Crystal	Space group	System	experiment	Theory	Volume [Å³/atom]
CsCl-type LaHg	Pm-3m	+1.5% (001) biaxial strain	unstrained LaHg (Pm-3m): volume = 28.25 Å³/atom (diffraction)	r²SCAN+D4	30
ordered Hf0.25Zr0.75N	C2/m	uniaxial [100] strain of -2%	-	PBE	12